DFT results

At the r2SCAN level, trigonal calcium metatantalate (CaTa2O6) [P-31m, trigonal] shows a mean atomic volume of 13.3 Å3/atom. In experiments on CaTa2O6 (Pnma), the volume is 12.41 Å³/atom (diffraction).

At the r²SCAN+rVV10 level, KAuTe2 [C2/m] shows a mean atomic volume of 36.1 Å3/atom.

According to HSE06, Cs3AlCl6 [Fm-3m] has a mean atomic volume of 34.9 Å3/atom.

According to r²SCAN+rVV10, tetragonal BiIn2Ca [P4/mmm, tetragonal] has a mean atomic volume of 27.4 Å3/atom.

At the linear response in r²SCAN level, hexagonal ScYS2 [P63/mmc, hexagonal] shows an electron-phonon coupling strength of 0.50.

According to PBEsol, monoclinic SrBaNCl [P21/m, monoclinic] has a formation energy from the elements of -1.47 eV atom⁻¹.

According to r²SCAN+rVV10, rhombohedral SnSrN2 [R-3m, rhombohedral] has a mass per unit volume of 6.80 g/cm³, an energy above the convex hull of competing phases of 55 meV atom⁻¹ and a cohesion energy of 4.26 eV atom⁻¹.

At the r²SCAN+rVV10 level, orthorhombic Pt3CaO6 [Cmmm, orthorhombic] shows a mass per unit volume of 10.18 g/cm³, an energy above the convex hull of competing phases of -42 meV atom⁻¹ and a cohesion energy of 5.05 eV atom⁻¹.